HSE06 predicts that tetragonal intermetallic HfMo₈ (#139) has an E_form of 0.0 eV/atom. BEEF-vdW gives C23H11F5Te2S2 (P-1) an E_form of -0.2 eV/atom. r2SCAN+SOC predicts that fct CoPt (shear strain of +3.38% between the [100] and [001] directions) has a DOS near EF (about ±0.2 eV) of 0.790 states/eV per atom, a maximum local spin moment of 2.144 μB and a magnitude of the largest atomic orbital magnetic moment of 0.073 μB. Measurements on CoPt (P4/mmm) find an ordered moment of 1.7 μB (for Co, on a powder). PET-OMat-S (machine-learned potential) predicts that rhombohedral Hf₃VO₈ (hafnium vanadium oxide) (#166) has a GH of 119.0 GPa, a Hill Young's modulus EH of 307.3 GPa, an elastic stiffness coefficient c11 of 399.3 GPa, an elastic stiffness coefficient c12 of 143.0 GPa, an elastic stiffness coefficient c13 of 196.2 GPa and an elastic stiffness coefficient c33 of 333.7 GPa. rVV10 predicts that C16H10ZnN4O2 (P-1) (+1.2% uniaxial strain along [100]) has a strain energy of 0.029 meV/atom and a stress along the uniaxial loading direction (positive for tension) of 0.034 GPa. SevenNet-l3i5 (machine-learned potential) gives rhombohedral intermetallic YFe₂NiGa₄ (#166) (remark: without LO-TO splitting) a highest optical phonon frequency at Γ of 259 1/cm. vdW-DF3-opt2 gives HfZrSnSe6 (R-3) (R-3 order with 100% unlike pairs) (remark: doubtful: it includes the strain energy of another functional's geometry) a total energy with respect to the R3-ordered phase of 0.107 meV/atom. PBEsol gives monoclinic Co₇NiGe₄ (cobalt nickel germanide) (#12) a DOS near EF (about ±0.4 eV) of 1.056 states/eV per atom, an electron spin polarization in an energy window around EF of -21.00 % and a maximum local spin moment of 0.917 μB. Stillinger-Weber (force field) predicts that monoclinic Hg₄SSeTe₂ (#5) has a total energy with respect to the I4̄2m-ordered phase of -5.285 meV/atom. PBEsol predicts that tetragonal intermetallic Ta₅VAg₂ (#115) has a magnetization M of 0.2 Bohr magnetons per atom. HSE12s gives tetragonal intermetallic Ca₂LiGa₃Al₄ (#115) a DOS near EF (about ±0.2 eV) of 0.188 states/eV per atom. PBEsol predicts that Au2GeSe3 (Cmc21) has a density ρ of 7.689 g/cm³, an avg. NN distance rNN of 2.404 Å, an a-axis length of 11.66 Å, a b-axis length of 8.234 Å, a c-axis lattice parameter of 6.327 Å and a shortest interatomic distance involving Au of 2.447 Å. PBEsol gives tetragonal Zn₄O₃Se (#121) a bulk modulus of 116 GPa. PBEsol predicts that hexagonal CsZnP (cesium zinc phosphide) (#187) has an effective mass of electrons of 0.17 m_0. PET-MAD-S 1.6 (machine-learned potential) predicts that cubic Ag₄HF₃ (#221) has an E_form of -0.7 eV/atom. PBE0@PBE gives rocksaline MgMoN₂ a theoretical bandgap energy of 2.0 eV.